Calculated properties

When a sheet of TlAu3O6 (C2/m) (2 layers) is calculated with HISS, the computed band gap is 3.8 eV.

When a (110) film of Ta8Zn (about 14 Å thick, with Ti for the outermost Ta) is calculated with HSE, the computed band gap is 0.0 eV.

When a (001) thin film of Pt₅Ni₄ (film thickness ~8 Å, {210}-oriented with respect to the parent cubic axes) is calculated with r²SCAN, the computed band gap is 0.0 eV.

We ran GGA-PBEsol on Mg₂Pt₄Pd₂B (I4/mmm) and found that its computed band gap is 0.0 eV.

When Ba₂PdPH (P2₁/m) is calculated with GGA-PBEsol, the computed band gap is 0.2 eV.

We ran SG4 on SbP₅(001) (P2₁/m) (thickness t = 5.4 Å) and found that its computed band gap is 0.5 eV.

When ordered GaP₀.₆As₀.₄(010) (Cm) (thickness t = 7.8 Å) is calculated with HSE, the computed band gap is 1.8 eV. In experiments on bulk GaP0.6As0.4 (alloy, F-43m), the band gap is 2.1 eV (300 K).

We ran HISS on Cd₃Zn₂S₂Te₃(100) (Imm2) (thickness t = 4.3 Å) and found that its computed band gap is 2.5 eV.